First-principles data

Calculations on the Ni-Au-In compound NiAu2In (P4/mmm) (at the lattice parameters of PdAu2In) with MS0 yield a magnetization M of 0.10 Bohr magnetons per atom. With LDA, we obtain for the Mn-Ni-Ga compound MnNi3Ga2 (P-3m1) (biaxially strained by +1.5% in the (0001) plane) a magnetization M of 0.66 Bohr magnetons per atom. Calculations on the Co-Zn-Ga-Pb compound Co6ZnGaPb4 (P6/mmm) with HSE06 (remark: doubtful: the cell isn't fully relaxed) yield a magnetization M of 0.89 Bohr magnetons per atom. With rev-vdW-DF2, we obtain for the W-Co compound WCo2 (Immm) a magnetization M of 0.23 Bohr magnetons per atom. With PBEsol, we obtain for the Fe-Ga compound Fe7Ga (I4/mmm) ((110) in-plane biaxial strain of +3%, no out-of-plane cell relaxation) a magnetization M of 2.04 Bohr magnetons per atom. With vdW-DF-cx, we obtain for the Hf-Cr-Mn-Fe compound Hf2CrMn2Fe (C2/m) (remark: doubtful) a magnetization M of 0.50 Bohr magnetons per atom. Calculations on Zr5VAu2 (P-4m2) with WC (remark: not the ground state) yield a magnetization M of 0.12 Bohr magnetons per atom. Calculations on lead iron oxide (PbFeO3) (Pm-3m) with r2SCAN yield a magnetization M of 0.79 Bohr magnetons per atom. With HSE06, we obtain for Ru2W3C2N3 (P-6m2) a magnetization M of 0.29 Bohr magnetons per atom. Calculations on the Mn-Co-Ir-Sn compound MnCoIrSn (Pmmm) with PBEsol+SOC yield a magnetization M of 1.14 Bohr magnetons per atom. Calculations on sodium titanium chromium sulfide (Na2TiCrS4) (P2/m) with optB86b-vdW yield a magnetization M of 0.50 Bohr magnetons per atom. With r²SCAN+SOC, we obtain for L10 CoPt (P4/mmm) (+2.4% axial strain along [110] at fixed cross-section) a magnetization M of 1.22 Bohr magnetons per atom. In the lab, unstrained CoPt (P4/mmm) shows a net moment of 1.2 μB/atom. Calculations on the Mn-Ru-Bi compound MnRuBi4 (P2/m) with HSE06 (remark: not the ground state) yield a magnetization M of 0.48 Bohr magnetons per atom. With PBEsol, we obtain for Mn6SiGe2 (P-62m) a magnetization M of 1.80 Bohr magnetons per atom. With HSE06, we obtain for PdPtNi2 (P4/mmm) (on the lattice of FePtNi2) a magnetization M of 0.68 Bohr magnetons per atom. Calculations on KFe2IO6 (R3) with PBEsol+SOC yield a magnetization M of 0.00 Bohr magnetons per atom. With PBEsol, we obtain for H4CuO2Br2 (C2/m) (remark: not the ground state) a magnetization M of 0.11 Bohr magnetons per atom. With r2SCAN, we obtain for the Mn-Fe-Ni-Ga compound MnFeNiGa (Imm2) a magnetization M of 1.03 Bohr magnetons per atom. In the lab, MnFeNiGa (F-43m) shows a saturation moment per atom of 0.8625 μB (5 K, SQUID magnetometry). With SCAN, we obtain for the Sc-Nb-Mn compound ScNb2Mn3 (P4/mmm) (at 8 GPa) (remark: doubtful: the cells may be in different spin or electronic states, so their differences needn't come from the stated change) a magnetization M of 0.20 Bohr magnetons per atom. With SCAN+rVV10, we obtain for ZrV2S4Se2 (P-3m1) (biaxially strained by -0.75% in the (0001) plane) a magnetization M of 0.23 Bohr magnetons per atom. Calculations on potassium gadolinium telluride (KGdTe2) (R-3m) (+0.8% [0001] uniaxial strain) with PBEsol yield a magnetization M of 1.75 Bohr magnetons per atom. With PBEsol, we obtain for Rb2MoCl4Br2 (I4/mmm) a magnetization M of 0.22 Bohr magnetons per atom. Calculations on the Mn-Fe-Sn compound Mn2FeSn3 (Cmmm) with r2SCAN yield a magnetization M of 1.44 Bohr magnetons per atom. Calculations on the Ta-Zr-Mn compound TaZrMn4 (F-43m) with r2SCAN yield a magnetization M of 0.92 Bohr magnetons per atom. With r²SCAN+rVV10, we obtain for CoPdNi4 (Cmmm) (+2.25% biaxial strain in the (001) plane, other dimensions held) a magnetization M of 0.90 Bohr magnetons per atom. Calculations on FePdCu2 (P4mm) with r2SCAN yield a magnetization M of 0.83 Bohr magnetons per atom. With HSE06, we obtain for the Fe-Tl compound FeTl3 (P42/mnm) a magnetization M of 0.74 Bohr magnetons per atom. With HSE06, we obtain for cobalt cadmium boride (Co3Cd2B2) (Cmmm) a magnetization M of 0.58 Bohr magnetons per atom. With BLYP, we obtain for vanadium selenide (VSe) (P63/mmc) (remark: not the ground state) a magnetization M of 1.45 Bohr magnetons per atom. Calculations on VZr2S3Se3 (P3m1) with LDA+SOC yield a magnetization M of 0.12 Bohr magnetons per atom. Calculations on the Mn-Fe-Ga compound MnFe2Ga3 (Cmmm) with r2SCAN yield a magnetization M of 0.00 Bohr magnetons per atom. With vdW-DF-C09, we obtain for the Fe-Rh-Ni compound FeRhNi4 (Amm2) a magnetization M of 1.02 Bohr magnetons per atom.